## Y2B3C2 (Cmmm)
DFT-LDA results
E_form: -0.6 eV atom⁻¹

## ArRh₃₄S₃₀ (Pm-3m, no. 221), without spin polarization
r2SCAN meta-GGA results
E_form: -0.5 eV atom⁻¹

## half-Heusler PrPtBi
r²SCAN+rVV10 results
E_form: -1.1 eV atom⁻¹

## 1T-zirconium ditelluride (P-3m1, no. 164)
optB86b-vdW results
E_form: -0.9 eV atom⁻¹
expt.: formation enthalpy = -294.1 kJ/mol (powder, 298.15 K, fluorine combustion calorimetry)

## TiNi₃Al₂ (P-3m1, no. 164)
GGA-PBEsol results
E_form: -0.6 eV atom⁻¹

## Sr₇MnSn₈F₄₈ (Fm-3m, no. 225)
r²SCAN0 results
E_form: -3.3 eV atom⁻¹

## Rh₃₆IrSn₂₃ (R3, no. 146)
r2SCAN meta-GGA results
E_form: -0.3 eV atom⁻¹

## Nb4O5 (P42/nmc)
r²SCAN+rVV10 results
E_form: -2.5 eV atom⁻¹